In experiments on Ca (Fm-3m), the density is 1.53 g/cm³ (fcc, 293 K) and a = 5.588 Å (α, 299 K). Calculations on fcc calcium [Fm-3m] with GGA-PBEsol yield a crystal density of 1.638 g/cm^3, a mean nearest-neighbour (NN) spacing of 3.858 Å, an a-axis length of 5.457 Å and an average Ca-site bond length (12 nearest neighbors) of 3.858 Å.
Measurements on unstrained BN (zincblende, F-43m) find a density of 3.49 g/cm³ (ceramic, sintered compact). Calculations on BN [F-43m] (-1.5% uniaxial strain along [110]) with GGA-PBEsol yield a crystal density of 3.553 g/cm^3, a mean nearest-neighbour (NN) spacing of 1.549 Å, a shortest B–neighbor distance in the first coordination shell of 1.549 Å, a d_max from B to its first coordination shell of 1.563 Å and an avg. transverse strain ε_T of 0.165 %.
With GGA-PBEsol, we obtain for tetragonal Al2AsP [P-4m2] (2/2 superlattice) a crystal density of 3.057 g/cm^3, a mean nearest-neighbour (NN) spacing of 2.409 Å, an a-axis length of 3.947 Å, a c-axis length of 11.15 Å, an average distance between P and its 4 nearest neighbours of 2.387 Å and an average distance between As and its 4 nearest neighbours of 2.445 Å.
In experiments on unstrained NaF (NaCl structure, Fm-3m), the density is 2.8045 g/cm³ (295 K). Calculations on rock-salt sodium fluoride ((001) plane strained biaxially by +0.5%) with GGA-PBEsol yield a crystal density of 2.760 g/cm^3, a mean nearest-neighbour (NN) spacing of 2.318 Å, a shortest F–neighbor distance in the first coordination shell of 2.318 Å, a d_max from F to its first coordination shell of 2.334 Å and an out-of-plane strain ε_⊥ for the (001) orientation of -0.211 %.
Calculations on tetragonal CdPb [P4/mmm] with r²SCAN yield a crystal density of 9.865 g/cm^3, a mean nearest-neighbour (NN) spacing of 3.334 Å, an average distance between Pb and its 12 nearest neighbours of 3.365 Å and an average distance between Cd and its 12 nearest neighbours of 3.365 Å.
Calculations on cubic Li2RhIn [F-43m] with GGA-PBEsol yield a crystal density of 6.366 g/cm^3, a mean nearest-neighbour (NN) spacing of 2.697 Å, an a-axis length of 6.229 Å and an average Rh-site bond length (8 nearest neighbors) of 2.697 Å.
When SrRh2 (Fd-3m) is measured, the density is 8.605 g/cm³ (Cu2Mg type (C15)) and a = 7.706 Å (MgCu2 type, melted in iron crucible under helium). Calculations on SrRh2 [Fd-3m] with GGA-PBEsol yield a crystal density of 8.804 g/cm^3, a mean nearest-neighbour (NN) spacing of 2.850 Å, an a-axis length of 7.622 Å and an average Sr-site bond length (16 nearest neighbors) of 3.195 Å.
When Y (P63/mmc) is measured, the density is 4.47 g/cm³ and a = 3.64, c = 5.744 Å (hcp). With GGA-PBEsol, we obtain for hexagonal close-packed yttrium a crystal density of 4.736 g/cm^3, a mean nearest-neighbour (NN) spacing of 3.471 Å, an a-axis length of 3.598 Å, a c-axis length of 5.562 Å and an average Y-site bond length (12 nearest neighbors) of 3.534 Å.
Calculations on KCuP [P63/mmc] with r²SCAN yield a crystal density of 3.279 g/cm^3, a mean nearest-neighbour (NN) spacing of 2.636 Å, an a-axis length of 3.879 Å, a c-axis length of 10.39 Å and an average Cu-site bond length (3 nearest neighbors) of 2.239 Å.
With GGA-PBEsol, we obtain for LaSnPb2 [P4/mmm] a crystal density of 9.876 g/cm^3, a mean nearest-neighbour (NN) spacing of 3.418 Å, an a-axis length of 4.835 Å, a c-axis length of 4.833 Å, an average distance between Pb and its 12 nearest neighbours of 3.419 Å and an average distance between Sn and its 12 nearest neighbours of 3.419 Å.
When unstrained AlP (cubic, F-43m) is measured, the density is 2.4 g/cm³ (300 K). Calculations on cubic aluminum phosphide ((110) plane strained biaxially by -1.6%) with GGA-PBEsol yield a crystal density of 2.401 g/cm^3, a mean nearest-neighbour (NN) spacing of 2.345 Å, a shortest P–neighbor distance in the first coordination shell of 2.345 Å, a d_max from P to its first coordination shell of 2.361 Å and an out-of-plane strain ε_⊥ for the (110) orientation of 1.133 %.
With r²SCAN, we obtain for Ti2NbCN2 [I4mm] a crystal density of 6.230 g/cm^3, a mean nearest-neighbour (NN) spacing of 2.111 Å, an a-axis length of 3.055 Å, a c-axis length of 13.06 Å and an average Nb-site bond length (6 nearest neighbors) of 2.174 Å.
With GGA-PBEsol, we obtain for orthorhombic AgCuSn2 [Pmm2] a crystal density of 8.108 g/cm^3, a mean nearest-neighbour (NN) spacing of 2.733 Å, an a-axis length of 3.188 Å, a b of 4.228 Å, a c-axis length of 6.214 Å and an average Sn-site bond length (12 nearest neighbors) of 3.169 Å.
Experimentally, BaFI (P4/nmm) has a = 4.654, c = 7.962 Å (PbFCl type, single crystal, X-ray diffraction). Experimentally, BaFI (P4/nmm) has a density of 5.45 g/cm³ (Eu-doped). Calculations on matlockite-type BaFI with GGA-PBEsol yield a crystal density of 5.598 g/cm^3, a mean nearest-neighbour (NN) spacing of 2.969 Å, an a-axis length of 4.613 Å, a c-axis length of 7.897 Å and an average I-site bond length (9 nearest neighbors) of 3.602 Å.
Calculations on beta-PdCu ((001) plane strained biaxially by -2.4%) with GGA-PBEsol yield a crystal density of 10.91 g/cm^3, a mean nearest-neighbour (NN) spacing of 2.564 Å, a shortest Cu–neighbor distance in the first coordination shell of 2.564 Å, a d_max from Cu to its first coordination shell of 2.564 Å and an out-of-plane strain ε_⊥ for the (001) orientation of 4.476 %.
Calculations on tetragonal GaBAs2 [P-4m2] with GGA-PBEsol yield a crystal density of 5.318 g/cm^3, a mean nearest-neighbour (NN) spacing of 2.214 Å, an average distance between Ga and its 4 nearest neighbours of 2.401 Å and an average distance between B and its 4 nearest neighbours of 2.151 Å.
Experimentally, PdMg (P4/mmm) has a = 3.03 Å (CuAu I type (L1_0), primitive tetragonal cell). With GGA-PBEsol, we obtain for tetragonal PdMg [P4/mmm] a crystal density of 7.002 g/cm^3, a mean nearest-neighbour (NN) spacing of 2.730 Å, an a-axis length of 3.015 Å, a c-axis length of 3.411 Å and an average Mg-site bond length (12 nearest neighbors) of 2.825 Å.
With GGA-PBEsol, we obtain for B2 RuGa [Pm-3m] ((110) plane strained biaxially by -1%) a crystal density of 10.74 g/cm^3, a mean nearest-neighbour (NN) spacing of 2.563 Å, a shortest Ga–neighbor distance in the first coordination shell of 2.563 Å, a d_max from Ga to its first coordination shell of 2.595 Å and an out-of-plane strain ε_⊥ for the (110) orientation of 0.818 %.
Calculations on cubic Rb3KH4 [Pm-3m] with GGA-PBEsol yield a crystal density of 2.476 g/cm^3, a mean nearest-neighbour (NN) spacing of 2.928 Å, an a-axis length of 5.857 Å, an average distance between K and its 6 nearest neighbours of 2.928 Å and an average distance between Rb and its 6 nearest neighbours of 2.928 Å.
Calculations on TiNb3H8 [Pm-3m] with GGA-PBEsol yield a crystal density of 6.176 g/cm^3, a mean nearest-neighbour (NN) spacing of 1.917 Å, an a-axis length of 4.481 Å, an average distance between Ti and its 8 nearest neighbours of 1.905 Å and an average distance between Nb and its 8 nearest neighbours of 1.952 Å.
As measured, Lu (P63/mmc) has a density of 9.841 g/cm³ (293 K, given as specific gravity) and a = 3.505, c = 5.549 Å (α, hP2, 298 K). Calculations on Lu [P63/mmc] with GGA-PBEsol yield a crystal density of 10.59 g/cm^3, a mean nearest-neighbour (NN) spacing of 3.332 Å, an a-axis length of 3.441 Å, a c-axis length of 5.349 Å and an average Lu-site bond length (12 nearest neighbors) of 3.387 Å.
In the lab, unstrained HfN (Fm-3m) shows a density of 14 g/cm³. Calculations on rock-salt HfN [Fm-3m] (-3.6% biaxial strain in the (110) plane) with GGA-PBEsol yield a crystal density of 14.66 g/cm^3, a mean nearest-neighbour (NN) spacing of 2.170 Å, a shortest Hf–neighbor distance in the first coordination shell of 2.170 Å, a d_max from Hf to its first coordination shell of 2.244 Å and an out-of-plane strain ε_⊥ for the (110) orientation of 2.845 %.
In the lab, K2PtC2 (P-3m1) shows a = 5.094, c = 5.227 Å (4 K, neutron powder diffraction). With GGA-PBEsol, we obtain for trigonal K2PtC2 [P-3m1] a crystal density of 4.213 g/cm^3, a mean nearest-neighbour (NN) spacing of 2.100 Å, an a-axis length of 5.110 Å, a c-axis length of 5.183 Å and an average K-site bond length (9 nearest neighbors) of 3.244 Å.
With GGA-PBEsol, we obtain for trigonal TiZr2N3 [P-3m1] a crystal density of 6.870 g/cm^3, a mean nearest-neighbour (NN) spacing of 2.206 Å, an a-axis length of 3.147 Å, a c-axis length of 7.675 Å and an average Ti-site bond length (6 nearest neighbors) of 2.159 Å.
Calculations on MgHg2Te3 [P3m1] with GGA-PBEsol yield a crystal density of 6.536 g/cm^3, a mean nearest-neighbour (NN) spacing of 2.806 Å, an a-axis length of 4.604 Å, a c-axis length of 11.19 Å and an average Hg-site bond length (4 nearest neighbors) of 2.822 Å.
Calculations on tetragonal Ti2FeRe [P4/mmm] with GGA-PBEsol yield a crystal density of 10.26 g/cm^3, a mean nearest-neighbour (NN) spacing of 2.609 Å, an average distance between Re and its 8 nearest neighbours of 2.609 Å and an average distance between Fe and its 8 nearest neighbours of 2.609 Å.
Measurements on unstrained ZrC (fcc, Fm-3m) find a density of 6.7 g/cm³. With GGA-PBEsol, we obtain for cubic zirconium carbide (+1.5% [110] uniaxial strain) a crystal density of 6.681 g/cm^3, a mean nearest-neighbour (NN) spacing of 2.329 Å, a shortest Zr–neighbor distance in the first coordination shell of 2.329 Å, a d_max from Zr to its first coordination shell of 2.347 Å and an avg. transverse strain ε_T of -0.318 %.
Experiment gives ZrNi2In (Fm-3m) a = 6.288 Å. Calculations on Heusler ZrNi2In [Fm-3m] with GGA-PBEsol yield a crystal density of 8.878 g/cm^3, a mean nearest-neighbour (NN) spacing of 2.698 Å, an a-axis length of 6.231 Å and an average In-site bond length (8 nearest neighbors) of 2.698 Å.
Experimentally, TiCu (amorphous) has a density of 6.25 g/cm³. Calculations on orthorhombic TiCu [Pnma] with GGA-PBEsol yield a crystal density of 6.635 g/cm^3, a mean nearest-neighbour (NN) spacing of 2.551 Å, an a-axis length of 5.103 Å, a b of 4.165 Å, a c-axis length of 5.249 Å and an average Cu-site bond length (9 nearest neighbors) of 2.603 Å.
With GGA-PBEsol, we obtain for tetragonal BeZnS2 [P-4m2] a crystal density of 3.464 g/cm^3, a mean nearest-neighbour (NN) spacing of 2.170 Å, an a-axis length of 3.589 Å, a c-axis length of 5.156 Å and an average Be-site bond length (4 nearest neighbors) of 2.128 Å.
With r²SCAN, we obtain for tetragonal TiAlN2 [P4/nmm] a crystal density of 4.777 g/cm^3, a mean nearest-neighbour (NN) spacing of 2.021 Å, an a-axis length of 2.920 Å, a c-axis length of 8.388 Å and an average Ti-site bond length (6 nearest neighbors) of 2.108 Å.
Calculations on Ga2AlN3 [P-3m1] with GGA-PBEsol yield a crystal density of 6.378 g/cm^3, a mean nearest-neighbour (NN) spacing of 2.073 Å, an a-axis length of 2.946 Å, a c-axis length of 7.220 Å and an average Ga-site bond length (6 nearest neighbors) of 2.101 Å.